{"formula": "Cu3Au-type AuAg3", "xc": "DFT-PBEsol", "formation energy [eV/atom]": 0.0}
{"formula": "cadmium zinc bromide (CdZnBr4)", "case": "freestanding sheet, keeping the CdZnCl4 lattice", "xc": "DFT-PBE", "remark": "doubtful", "electron effective mass [m_e]": 0.43}
{"formula": "ZnMg3S2Se2", "sg": "P3m1, #156", "case": "keeping the Cd3ZnS2Se2 lattice", "xc": "hybrid DFT (HSE06)", "calculated smallest direct gap [eV]": 2.934}
{"formula": "SiTi", "sg": "Fm-3m, #225", "case": "biaxial ε∥ = -0.5%, (001) plane", "xc": "DFT (LDA)", "remark": "without LO-TO splitting", "highest zone-center phonon [cm-1]": 428}
{"formula": "rubidium hexafluoroarsenate(V) (RbAsF6)", "sg": "R-3, #148", "xc": "DFT-PBE", "calculated smallest direct gap [eV]": 5.242}
{"formula": "Sn4Si3C", "sg": "P3m1, #156", "xc": "DFT-PBEsol", "density of states within about 0.2 eV of the Fermi level [states/eV per atom]": 0.293}
{"formula": "wurtzite GaAs", "sg": "P63mc", "case": "-2.25% uniaxial strain along [11-20]", "experiment": "unstrained GaAs (F-43m): volume = 22.59 Å³/atom (diffraction)", "xc": "DFT (r2SCAN)", "volume [Å³/atom]": 23}
{"formula": "Ni2CsP6O18", "sg": "C2/m, #12", "xc": "PBE+U", "volume [Å³/atom]": 15}
{"formula": "Sc2Se2Te", "sg": "R3m, #160", "xc": "rev-vdW-DF2", "density [g/cm³]": 4.901, "mean distance to the nearest neighbour [Å]": 2.740, "lattice constant a [Å]": 3.911, "lattice constant c [Å]": 28.82, "mean distance from the Sc site to its 6 nearest neighbours [Å]": 2.780}
{"formula": "K2Sb2Al2O7", "sg": "P-3m1, #164", "case": "shear strain of +2.4% between the [1-100] and [0001] directions", "xc": "PBE+D3", "calculated band gap [eV]": 3.5}
{"formula": "lanthanum yttrium manganese silicide (La3YMn4Si4)", "sg": "P4mm, #99", "xc": "DFT-PBE", "magnetic moment [μB/atom]": 0.6}
{"formula": "gallium aluminum nitride (GaAlN2)", "sg": "P3m1, #156", "xc": "DFT-PBEsol", "remark": "without LO-TO splitting", "highest zone-center phonon [cm-1]": 700}
{"formula": "magnesium tin bromide (Mg2SnBr6)", "case": "freestanding sheet, biaxial in-plane strain ε = +1.6%", "xc": "r2SCAN+rVV10", "ionization potential [eV]": 6.5}
{"formula": "magnesium zinc aluminum oxide (MgZnAl4O8)", "sg": "F-43m, #216", "case": "biaxial ε∥ = +2.4%, (001) plane", "xc": "PET-OMAD-S (machine-learned potential)", "volume [Å³/atom]": 10}
{"formula": "Fe2Cu2AsSb", "sg": "P4mm, #99", "xc": "PET-OMat-S (machine-learned potential)", "elastic constant C44 [GPa]": 36.12}
{"formula": "half-Heusler PdScSb", "xc": "DFT-PBE", "bulk modulus [GPa]": 100}
{"formula": "2H-tungsten(IV) selenide", "experiment": "volume = 20.15 Å³/atom (diffraction)", "xc": "rVV10", "volume [Å³/atom]": 22}
{"formula": "GaIn3PSb3", "sg": "Pmm2, #25", "case": "biaxial ε∥ = +1.5%, (001) plane", "xc": "DFT-PBEsol", "remark": "without LO-TO splitting", "highest zone-center phonon [cm-1]": 269}
{"formula": "Al2AsSb", "sg": "R3m, #160", "xc": "DFT (LDA)", "calculated smallest direct gap [eV]": 0.756}
{"formula": "Ta3Mo", "sg": "P4/mmm", "case": "-0.75% biaxial strain in the (001) plane", "xc": "DFT (LDA)", "density of states within about 0.2 eV of the Fermi level [states/eV per atom]": 1.082, "energy relative to the unstrained cell [meV/atom]": 1.966, "mean in-plane stress, positive in tension [GPa]": -2.576}
{"formula": "thallium gold selenide (TlAuSe)", "sg": "P4/mmm, #123", "case": "at 15 GPa", "xc": "PW91", "density of states within about 0.2 eV of the Fermi level [states/eV per atom]": 0.400}
{"formula": "Fe4CoNi3 intermetallic", "sg": "I4/mmm, #139", "case": "ε_[001] = +3%, uniaxial", "xc": "WC", "magnetic moment [μB/atom]": 1.7}
{"formula": "Mo2SSe3", "sg": "P3m1, #156", "xc": "PBE+D3(BJ)", "energy relative to the P-6m2 order [meV/atom]": -2.653}
{"formula": "GaBP2", "sg": "P3m1, #156", "xc": "vdW-DF-C09", "lowest optical phonon at the zone centre (negative if imaginary) [cm⁻¹]": 111.0}